{"compound": "W-Ti-Pt compound WTiPt2", "space_group": "#65", "method": "DFT-r2SCAN", "formation energy from the elements [eV/atom]": -0.6}
{"compound": "copper vanadium oxide (CuV3O8)", "space_group": "#12", "system": "+1% biaxial strain in the (010) plane", "method": "r²SCAN+D3(BJ)", "average DOS within approximately ±0.4 eV of the Fermi level [states/eV per atom]": 0.233, "spin polarisation of the electronic states near the Fermi level [%]": 16.65, "largest atomic spin magnetic moment [Bohr magnetons]": 0.783}
{"compound": "rubidium magnesium cadmium phosphide (RbMg3CdP3)", "space_group": "#25", "method": "DFT (LDA)", "compression modulus [GPa]": 38}
{"compound": "PoPBr", "space_group": "#156", "method": "vdW-DF-cx", "formation energy from the elements [eV/atom]": -0.3}
{"compound": "MgCu2SiS4", "space_group": "Pmn21", "system": "+1% biaxial strain in the (001) plane", "method": "DFT-r2SCAN", "volume per atom [Å³/atom]": 19, "measured": "unstrained MgCu2SiS4 (Pmn21): volume 18.83 Å³/atom (293 K, diffraction)"}
{"compound": "lead tin selenide (PbSn5Se6)", "space_group": "#12", "method": "BEEF-vdW", "formation energy from the elements [eV/atom]": -0.5}
{"compound": "Ni-Pd-Fe compound NiPd2Fe", "space_group": "#123", "system": "-1% biaxial strain in the (001) plane", "method": "DFT-PBEsol", "volume per atom [Å³/atom]": 13}
{"compound": "InTeS", "space_group": "#14", "method": "revTPSS", "volume per atom [Å³/atom]": 27}
{"compound": "tin lead sulfide (SnPb4S5)", "space_group": "#166", "method": "DFT-PBEsol", "formation energy from the elements [eV/atom]": -0.5}
{"compound": "orthorhombic Sb2Se3", "space_group": "Pnma", "system": "+3% shear strain between [001] and [010]", "method": "HSE06+D3", "calculated E_g (direct) [eV]": 1.464, "harmonic mean of the directional hole effective masses [m_0]": 0.677, "E(ε) − E(0) [meV per atom]": 1.814, "stress in shear [GPa]": 0.700, "measured": "unstrained Sb2Se3 (Pnma): smallest direct gap 1.22 eV"}
{"compound": "Co8InGeAl6", "space_group": "#69", "method": "optPBE-vdW", "average DOS within approximately ±0.4 eV of the Fermi level [states/eV per atom]": 0.565, "spin polarisation of the electronic states near the Fermi level [%]": 16.09, "largest atomic spin magnetic moment [Bohr magnetons]": 0.324}
{"compound": "MgAgInTe3", "space_group": "Cm", "method": "DFT-HSE06", "theoretical density [g/cc]": 5.115, "mean NN distance [angstrom]": 2.781, "lattice constant a [angstrom]": 15.18, "lattice parameter b [angstrom]": 4.580, "cell parameter along the c axis [angstrom]": 6.508, "angle between the a and c axes of the conventional cell [degrees]": 115.3}
{"compound": "C8H6N2O2Te4", "space_group": "#2", "method": "optB88-vdW", "average DOS within approximately ±0.4 eV of the Fermi level [states/eV per atom]": 0.098}
{"compound": "hafnium titanium selenide (HfTi2Se6)", "space_group": "#12", "system": "-2.4% biaxial strain in the (001) plane", "method": "v2-sregTM", "average DOS within approximately ±0.2 eV of the Fermi level [states/eV per atom]": 0.106}
{"compound": "W-Mo compound WMo", "space_group": "#227", "method": "r²SCAN+SOC", "remark": "doubtful", "average Fermi velocity [10⁵ m/s]": 4.943}
{"compound": "Co-Mn-Al compound Co2MnAl4", "space_group": "#107", "method": "MACE-MPA-0 (machine-learned potential)", "remark": "not the ground state; doubtful: it relaxed to a cell whose proportions differ from the given one's by over 8%; without LO-TO splitting", "top zone-centre optical mode [cm⁻¹]": 324}